compound; space group; case; theory; remark; result; observed
Rh4Zr4Zn3Mg; I4mm; uniaxial [001] strain of -0.8%; r²SCAN; -; lowest optical phonon frequency at Γ (imaginary shown as negative) 57.81 cm-1; -
MoNb3Hf2; Cmmm; -; PBEsol; -; bulk elastic modulus 155 GPa; -
Al7AgCa2; P4mm; -; PBEsol; -; "lowest optical phonon frequency at Γ (imaginary shown as negative) 83.99 cm-1; phonon contribution to the basal-plane electrical resistivity at 300 K 9.263 μΩ-cm; c-axis ρ_e-ph at 300 K 132.7 μΩ-cm; electron-phonon coupling parameter 0.194; electronic mean free path at T = 300 K 18.63 nm"; -
AlCoZnZr; F-43m; -; HSE06; -; lowest optical phonon frequency at Γ (imaginary shown as negative) 132.9 cm-1; -
ZrGe2; P6222; -; r²SCAN; -; volume 18.1 A^3/atom; ZrGe2 (Cmcm): volume 17.78 Å³/atom (diffraction)
MnTe; P63mc; on the lattice of CdTe; HSE06; -; magnetic moment 2.50 μB per atom; -
HgAg2SiS4; Pmn21; -; PBEsol; doubtful; "mean clamped-ion dielectric constant 7.997; zero-frequency electronic refractive index (directional average) 2.828"; -
InGa5Sb6; P3m1; -; r²SCAN; -; "a 4.387 Å; c 21.50 Å; density ρ 5.533 g cm⁻³; mean NN distance 2.664 Å"; -
In4PSb3; R3m; in the unit cell of Ga4PSb3; r²SCAN; without LO-TO splitting; maximum zone-center phonon frequency (no LO-TO splitting) 365 cm-1; -
CZTS (Cu2ZnSnS4); I-4; uniaxial [001] strain of -4.5%; r²SCAN; -; theoretical band gap E_g 0.43 eV; -
HgZn2AsI3; Pm; -; HSE06; -; volume 35.6 A^3/atom; -
AuZr2As4; P-4m2; -; HSE12s+SOC; -; electronic DOS in a window of about ±0.2 eV centered on the Fermi energy 0.176 states/eV per atom; -